First-principles data

CuP2 (space group P21/c), +0.5% biaxial strain in the (010) plane | PBE | calculated VBM–CBM gap: 0.80 eV; vs expt.: unstrained CuP2 (P21/c): band gap = 1.55 eV (optical absorption edge at room temperature)